Computed values

rhombohedral CrTiC<sub>2</sub> (space group R-3m, no. 166), (10-10) surface plane, 5.1 Å slab | PET-OMat-S (machine-learned potential) | specific surface energy 2.71 J m⁻²
trigonal Hf<sub>2</sub>CN (space group P-3m1, no. 164), Zr-for-Hf substitution (Zr<sub>Hf</sub>), 1/18 substitution | DFT (r2SCAN) | density of states within about 0.4 eV of the Fermi energy 0.271 states/eV per atom
tetragonal Nb<sub>2</sub>ZrCN<sub>2</sub> (space group I4/mmm, no. 139), (001) surface plane, 20.0 Å slab | DFT-PBE (remark: doubtful: it includes the strain energy of another functional's geometry) | specific surface energy 1.02 J m⁻²
tetragonal SnSi<sub>4</sub>C<sub>5</sub> (space group I-4, no. 82), neutral Si vacancy (V<sub>Si</sub>), 30-atom supercell, elemental reference states | DFT (LDA) (remark: doubtful: it includes the strain energy of another functional's geometry) | formation enthalpy 8.49 eV
orthorhombic Ni<sub>2</sub>Ge, (100) surface plane, 10.3 Å slab | DFT-PBE | density of states within about 0.2 eV of the Fermi energy 0.628 states/eV per atom
monoclinic GeSi<sub>2</sub>N<sub>4</sub> (space group Pm, no. 6), neutral N vacancy (V<sub>N</sub>) (site 5 of 8), calculated in a cell of 28 atoms | DFT-PBE | average outward relaxation of the first-neighbor shell around the defect -0.057 Å | displacement d<sub>max</sub> of the most displaced host atom 0.124 Å
orthorhombic Nb<sub>2</sub>Ta<sub>2</sub>HfC<sub>5</sub> (space group Imm2, no. 44) | DFT-PBEsol (remark: without LO-TO splitting) | highest Γ-point phonon frequency 657 cm^-1
1T-SnSe2 (space group P-3m1), sheet, 3 layers | PBE+D3(BJ) | electron affinity χ 5.26 eV [expt.: SnSe2 (P-3m1): electron affinity 5.18 eV (n-type)]
hexagonal CaKCO<sub>3</sub>F (space group P-6m2, no. 187), (11-20) surface plane, 5.2 Å slab | vdW-DF2 | theoretical direct gap E<sub>g</sub>,dir 3.921 eV
Al2PAs (space group R3m), (11-20) surface, 9.9 Å film | PET-OMAD-S (machine-learned potential) | specific surface energy 0.88 J m⁻²
rhombohedral Mg<sub>2</sub>GeSiO<sub>6</sub> (space group R3, no. 146), neutral O vacancy (V<sub>O</sub>) (site 1 of 2), 40-atom supercell, elemental reference states | MS2 (remark: doubtful: it includes the strain energy of another functional's geometry) | formation enthalpy 6.09 eV
monoclinic ZnLi<sub>2</sub>GeO<sub>4</sub> (space group C2/m, no. 12), (010) surface plane, 4.4 Å slab | rigid-ion Morse (force field) | specific surface energy 1.93 J m⁻²
ZrCuSi2 (space group P4/nmm), (100) surface, 5.5 Å film | DFT-PBEsol | workfunction 4.29 eV
monoclinic TaBiSe<sub>4</sub> (space group Cm, no. 8), 2D sheet, 2 ML | PBE+D3(BJ) | cleaving energy 0.45 J m⁻²
ScVNO (space group R3m), (11-20) surface, 7.5 Å film | DFT-PBEsol (remark: doubtful) | workfunction 2.99 eV
orthorhombic SnSiO<sub>4</sub> (space group C222<sub>1</sub>, no. 20), (110) surface plane, 10.2 Å slab | DFT-PBEsol (remark: doubtful) | closest atom–atom distance 1.600 Å
ScNi2 (space group Fd-3m), Ta substituting for Sc, 1 in 8 | DFT (LDA) | density of states within about 0.4 eV of the Fermi energy 0.869 states/eV per atom
PdNiGe2 (space group P21/m) | AM05 | density of states within about 0.2 eV of the Fermi energy 0.347 states/eV per atom
monoclinic GaIn<sub>3</sub>Se<sub>4</sub> (space group Pm, no. 6) | DFT (LDA) (remark: doubtful: it includes the strain energy of another functional's geometry) | formation energy from the elements -0.48 eV atom⁻¹
PtZrS<sub>2</sub>Se<sub>2</sub>, 2D sheet | DFT-PBEsol (remark: doubtful) | electron affinity χ 5.00 eV
orthorhombic ZnBaF<sub>4</sub> (space group Cmc2<sub>1</sub>, no. 36), (010) surface plane, 7.3 Å slab | r2SCAN+D3(BJ)-ATM | electron affinity χ 2.24 eV
tetragonal PbSnS<sub>2</sub> (space group P4/mmm, no. 123) | revPBE (remark: doubtful: it includes the strain energy of another functional's geometry) | alloy formation enthalpy from the Fm-3m parent compounds PbS and SnS 6.796 meV per atom
trigonal ZnMgO<sub>2</sub> (space group P3m1, no. 156) | DFT-PBEsol | atomic volume 11.9 A^3/atom
orthorhombic TiSiO<sub>4</sub> (space group Cmmm, no. 65), (100) surface plane, 12.6 Å slab | WC | E<sub>vac</sub> − E<sub>VBM</sub> 7.60 eV
monoclinic Sb<sub>6</sub>Se<sub>2</sub>Te<sub>7</sub> (space group C2/m, no. 12), 2D sheet, thickness 1 layer | r2SCAN+D3(BJ) | avg. NN distance r<sub>NN</sub> 2.915 Å | thickness d from the bottommost to the topmost atom 7.478 Å | lattice parameter along the a axis 7.281 Å | lattice constant b 12.62 Å
trigonal SnPb<sub>2</sub>Se<sub>3</sub> (space group P-3m1, no. 164) | hybrid DFT (HSE06) | theoretical energy band gap 0.28 eV [expt.: SnPb2Se3 (alloy, Fm-3m): band gap 0.1 eV (film, doped, 2 K, infrared Landau-level magneto-spectroscopy)]
tetragonal ZrOS, (100) surface plane, 3.6 Å slab | DFT-PBE | E<sub>vac</sub> − E<sub>VBM</sub> 6.41 eV
Si3GeSn2 (space group P3m1), neutral Si interstitial, 24-atom cell | DFT-PBE | density of states within about 0.4 eV of the Fermi energy 0.189 states/eV per atom
orthorhombic ZrMg<sub>14</sub>Li (space group Amm2, no. 38), neutral Mg vacancy (V<sub>Mg</sub>) (site 1 of 7), 32-atom supercell, elemental reference states | DFT-PBEsol | formation enthalpy 0.83 eV
cubic AgYCs<sub>2</sub>F<sub>6</sub> (space group Fm-3m, no. 225), (110) surface plane, 10.0 Å slab | r2SCAN+D3(BJ) | E<sub>vac</sub> − E<sub>VBM</sub> 6.01 eV
CaF2-type NiSi<sub>2</sub>, (111) surface plane, 9.3 Å slab | DFT-PBE | specific surface energy 1.03 J m⁻²
rutile-type ZrO<sub>2</sub> (space group P4<sub>2</sub>/mnm, no. 136) | HSE06@PBE | theoretical energy band gap 5.59 eV [expt.: ZrO2 (phase not stated): band gap 5.8 eV (gate oxide)]